Computed values

When Y5GeTe5 (C2/m, no. 12) is calculated with r2SCAN+rVV10, the L* (CIELAB colour) is 61, the redness (a*) is 0.00, the CIE 1976 b* coordinate is -5 and the chroma C* is 5.

We ran r²SCAN on CaLaFe2Ge4 (P1, no. 1) and found that its Ca 3d PDOS at E_F (states/eV/Ca atom) is 0.24, its La 5d PDOS at E_F (states/eV/La atom) is 0.41, its La 4f PDOS at E_F (states/eV/La atom) is 0.084, its Fe 3d PDOS at E_F (states/eV/Fe atom) is 0.83, its Ge 4s PDOS at E_F (states/eV/Ge atom) is 0.030 and its Ge 4p PDOS at E_F (states/eV/Ge atom) is 0.21.

We ran r2SCAN shifted to the HSE06 gap on Ba3Cu2Al2F16 (P21, no. 4) and found that its n(0) is 1.47, its high-frequency relative permittivity is 2.16, its n(589 nm) is 1.48, its Δn(λ → ∞) is 0.017, its Δn(589 nm) is 0.018 and its Abbe number (ν_d) is 110.

We ran HSE on Sn3(PO4)F3 (R3, no. 146) and found that its calculated minimum vertical gap between the valence and conduction bands is 4.92 eV, its calculated band gap with SOC is 4.86 eV and its calculated minimum vertical band gap in the presence of SOC is 4.87 eV. Experiment gives it a band gap of 4.31 eV (powder, 295 K, diffuse reflectance).

We ran r2SCAN+rVV10 on La8NSe4S3 (R-3m) and found that its shear modulus is 43.9 GPa, its elastic modulus is 112 GPa, its negative ratio of transverse to axial strain is 0.27, its volumetric mass density is 6.18 g/cc, its bulk modulus of elasticity is 82.4 GPa and its universal anisotropy index A^U is 1.7.

When RbK2Pb2F7 (C2/m, no. 12) is calculated with r²SCAN, the m* of holes at 2° from the a-axis is 1.8 m_e, the hole effective mass along the b axis is 2.2 m_e and the m_h at 2° to the (001) plane normal is 5.1 m_e.

We ran r²SCAN on ScNi2Zn (Fm-3m) and found that its heat of formation is -0.40 eV atom⁻¹.

When BaGeN2 (Cmce) is calculated with r2SCAN+SOC, the spin splitting of the valence band is 0.00 meV, the linear spin-splitting coefficient for holes is 0.00 eV Å, the spin splitting of the conduction band is 0.00 meV and the k-linear conduction-band spin-splitting coefficient is 0.00 eV Å.

We ran r2SCAN+rVV10 on TlAgZrTeSeS (P21/m, no. 11) and found that its average partial charge on thallium by Bader partitioning is 0.60 e, its average partial charge on silver by Bader partitioning is 0.08 e, its average partial charge on zirconium by Bader partitioning is 2.04 e, its average partial charge on tellurium by Bader partitioning is -0.59 e, its average partial charge on selenium by Bader partitioning is -0.96 e and its average partial charge on sulfur by Bader partitioning is -1.17 e.

When LiVN2 (I-42d, no. 122) is calculated with r²SCAN, the m_e* is 0.67 m_e.

When RaMn(AsO4)2 (C2/m) is calculated with HSE, the calculated minimum vertical gap between the valence and conduction bands is 3.63 eV and the calculated band gap with SOC is 3.60 eV.

When Sm3Rh2 (R-3, no. 148) is calculated with r²SCAN, the ρλ figure of merit along the worst transport axis is 35.8 ×10⁻¹⁶ Ω m².

We ran r2SCAN+rVV10 on V2WSe6 (C2/m, no. 12) and found that its shortest V–Se bond length is 2.44 Å and its shortest W–Se bond length is 2.54 Å.

When La5ZnGa2 (I4/mcm, no. 140) is calculated with r²SCAN, the La 5d orbital occupancy per atom is 2.3, the lanthanum 5d band centre (filled states only, Fermi level at zero) is -1.20 eV, the La 4f orbital occupancy per atom is 0.1, the lanthanum 4f band centre (filled states only, Fermi level at zero) is -0.77 eV, the Zn 3d orbital occupancy per atom is 9.9 and the zinc 3d band centre (filled states only, Fermi level at zero) is -6.85 eV.

When C8H9CoNO6 (P-1, no. 2) is calculated with r2SCAN+rVV10, the magnitude of e²qQ/h at the Co site is 104 MHz and the highest ν_NQR(Co) is 20.7 MHz.

We ran r2SCAN+rVV10 shifted to the HSE06 gap on Ba2BiAlTe5 (Cmc21, no. 36) and found that its n(0) is 2.98, its high-frequency relative permittivity is 8.86, its n(589 nm) is 3.59, its Δn(λ → ∞) is 0.113, its Δn(589 nm) is 0.236 and its threshold energy for direct absorption of 1 per micrometer is 1.99 eV.